Simulation summary

DFT-r2SCAN predicts that PdNi₂Ga (space group P4/mmm, tetragonal) ((110) biaxial strain, ε = +1.6%) (remark: without LO-TO splitting) has a highest zone-center phonon frequency of 251 cm⁻¹. DFT-r2SCAN gives Ag₂SnGeBr₆ (space group R3, rhombohedral) (remark: doubtful: this method may have relaxed the cell to another structure than the given one; without LO-TO splitting) a highest zone-center phonon frequency of 205 cm⁻¹. r²SCAN+D3(BJ)-ATM gives magnesium hexafluorotitanate (space group C2/m, monoclinic) (remark: without LO-TO splitting) a highest zone-center phonon frequency of 673 cm⁻¹. MACE-MPA-0 (machine-learned potential) predicts that CuO (space group F-43m) (-1.2% uniaxial strain along [110]) (remark: without LO-TO splitting) has a highest zone-center phonon frequency of 304 cm⁻¹. Experiment gives unstrained CuO (monoclinic tenorite, C2/c) a highest zone-centre phonon of 633.5 cm⁻¹ (powder, in situ Raman). DFT-PBEsol predicts that InAl2AsBi2 (space group P3m1) (on the lattice of InAl2AsSb2) (remark: without LO-TO splitting) has a highest zone-center phonon frequency of 319 cm⁻¹. DFT-r2SCAN gives RbAcSeTe (space group R3m, rhombohedral) (remark: without LO-TO splitting) a highest zone-center phonon frequency of 132 cm⁻¹. DFT-r2SCAN predicts that MgIn₂Se₂Te₂ (space group P1, triclinic) (remark: without LO-TO splitting) has a highest zone-center phonon frequency of 279 cm⁻¹. PET-OMat-S (machine-learned potential) gives IrCu2Al (space group F-43m) (remark: without LO-TO splitting) a highest zone-center phonon frequency of 299 cm⁻¹. DFT-PBEsol gives inverse Heusler Fe₂CoSi (space group F4̄3m, cubic) ((001) biaxial strain, ε = -0.75%) (remark: without LO-TO splitting) a highest zone-center phonon frequency of 345 cm⁻¹. HSE12s predicts that Y3RhAl3Sn2 (space group P-62m) (remark: without LO-TO splitting) has a highest zone-center phonon frequency of 335 cm⁻¹. r²SCAN+D3(BJ) predicts that HfTiTe₄ (space group P2/m, monoclinic) (pressurized to 4.5 GPa) (remark: without LO-TO splitting) has a highest zone-center phonon frequency of 271 cm⁻¹. MACE-MPA-0 (machine-learned potential) gives Ba₂CuO₃ (space group Immm, orthorhombic) ((001) biaxial strain, ε = +1.5%) (remark: without LO-TO splitting) a highest zone-center phonon frequency of 457 cm⁻¹. DFT-PBEsol predicts that CuSc₄AlTe₈ (space group P4̄2m, tetragonal) (fixed CuIn₄AlTe₈ cell) (remark: without LO-TO splitting) has a highest zone-center phonon frequency of 304 cm⁻¹. DFT-r2SCAN predicts that Sr₃Ca₅As₄ (space group C2, monoclinic) (+1.12% [010]/[001] shear strain) (remark: without LO-TO splitting) has a highest zone-center phonon frequency of 226 cm⁻¹. DFT-PBEsol predicts that Cd3S2Se (space group P-4m2) (remark: without LO-TO splitting) has a highest zone-center phonon frequency of 280 cm⁻¹. SevenNet-0 (machine-learned potential) gives Sr₃AlO (space group Pm3̄m, cubic) (remark: without LO-TO splitting) a highest zone-center phonon frequency of 203 cm⁻¹.